{"compound": "Pt4TiS3Se7", "space_group": "P3m1, No. 156", "system": "P_S (site 1 of 3), 1 in 9", "method": "BEEF-vdW", "average DOS within approximately ±0.4 eV of the Fermi level [states/eV per atom]": 0.245}
{"compound": "Pd3LaS4", "space_group": "Pm-3n, No. 223", "system": "Cl_S, 1 in 16", "method": "GGA-PBEsol", "calculated ε(lowest unoccupied) − ε(highest occupied) [eV]": 0.000}
{"compound": "KGaH2", "space_group": "Cmcm", "system": "(001) surface, 4.5 Å film", "method": "r²SCAN-L", "remark": "doubtful: it includes the strain energy of another functional's geometry", "specific surface energy [J/m2]": 0.42}
{"compound": "ZnPdMg3", "system": "(110) surface slab, about 9 Å thick (on the ordered crystal's own axes), with Al for the outermost Mg", "method": "GGA-PBEsol", "calculated band gap [eV]": 0.00}
{"compound": "michenerite (BiPdTe)", "system": "(001) slab, 13.3 Å film", "method": "vdW-DF3-opt1", "calculated band gap [eV]": 0.00, "measured": "bulk BiPdTe (cobaltite type, P213): band gap 0 eV (a metal, no gap)"}
{"compound": "AgNi8Y3", "space_group": "Cm, No. 8", "system": "V_Ni⁰ (site 3 of 4), 36-atom cell", "method": "r²SCAN", "mean outward relaxation of the nearest neighbours around the defect [angstrom]": 0.034, "maximum atomic displacement in the host lattice [angstrom]": 0.067}
{"compound": "Au2Cu4Sn3Bi3", "space_group": "P3m1", "system": "neutral Cu vacancy (site 1 of 4), 36-atom cell, from the pure elements", "method": "PET-OMAD-S (machine-learned potential)", "formation energy E_f [eV]": 0.18}
{"compound": "AuPS2", "space_group": "Pm, No. 6", "method": "HSE06+D3", "mean interlayer d-spacing [angstrom]": 5.160}
{"compound": "lanthanum scandate", "space_group": "P21/m, No. 11", "system": "(001) slab, 19.2 Å film", "method": "TASK", "ionization energy [eV]": 5.18}
{"compound": "scandium vanadate", "space_group": "C2/c, No. 15", "system": "In_V, 1 in 4", "method": "optPBE-vdW", "energy of substitution [eV]": 7.10}
{"compound": "BaPdCuSi", "space_group": "R3m", "system": "(11-20) surface, 4.2 Å film", "method": "MS1", "average DOS within approximately ±0.2 eV of the Fermi level [states/eV per atom]": 0.594}
{"compound": "In2SnS", "space_group": "I-42d", "method": "PET-OMat-S (machine-learned potential)", "E_f [eV per atom]": -0.20}
{"compound": "BiGaPt2Hf2", "space_group": "I-42d, No. 122", "method": "LDA", "remark": "doubtful: it includes the strain energy of another functional's geometry", "E_f [eV per atom]": -0.83}
{"compound": "La8As3P3N", "space_group": "R-3m", "system": "neutral As vacancy, 30-atom cell", "method": "r²SCAN+SOC", "average DOS within approximately ±0.4 eV of the Fermi level [states/eV per atom]": 0.566}
{"compound": "InAl3W4O16", "space_group": "P-1, No. 2", "method": "r²SCAN", "density [g/cm³]": 7.715, "average nearest-neighbor distance [angstrom]": 1.930, "unit cell dimension a [angstrom]": 6.013, "b-axis lattice constant [angstrom]": 7.133, "c [angstrom]": 7.185, "average bond length from Al to its 6 closest atoms [angstrom]": 1.945}
{"compound": "Ga2SeS", "space_group": "P2/m", "method": "rVV10", "cell volume per atom [Å³ per atom]": 24.1}
{"compound": "Sc8Ge3BiTe4", "space_group": "R-3m, No. 166", "system": "Ge_Te⁰ (site 2 of 2), 32-atom cell", "method": "HSE", "average DOS within approximately ±0.4 eV of the Fermi level [states/eV per atom]": 0.140}
{"compound": "GeCu2O4", "space_group": "Fddd, No. 70", "method": "GGA-PBEsol", "highest spin moment of any atom [μB]": 0.549, "measured": "GeCu2O4 (I41/amd): ordered moment 0.89 μB (for Cu, 2 K, neutron powder diffraction)"}
{"compound": "Sn4CuLa2", "space_group": "Pm, No. 6", "method": "r²SCAN", "cell volume per atom [Å³ per atom]": 26.9}
{"compound": "AgScTe2", "space_group": "P2/m, No. 10", "method": "GGA-PBEsol", "unit cell dimension a [angstrom]": 7.192, "b-axis lattice constant [angstrom]": 4.230, "c [angstrom]": 7.281}
{"compound": "Al2NiCoIr2Hf2", "space_group": "P-4m2, No. 115", "method": "GGA-PBEsol", "calculated band gap [eV]": 0.00}
{"compound": "Cu3Ni2Co2", "space_group": "R-3m, No. 166", "system": "(10-11) slab, 8.5 Å film", "method": "EAM (force field)", "specific surface energy [J/m2]": 1.90}
{"compound": "GaPd2MgSr", "space_group": "I-4m2, No. 119", "system": "Sr_i⁰, 25-atom cell", "method": "r²SCAN", "average DOS within approximately ±0.4 eV of the Fermi level [states/eV per atom]": 0.423}
{"compound": "4H-silver", "system": "Sb_Ag (site 1 of 2), 1 in 36", "method": "r²SCAN+SOC", "average DOS within approximately ±0.4 eV of the Fermi level [states/eV per atom]": 0.274}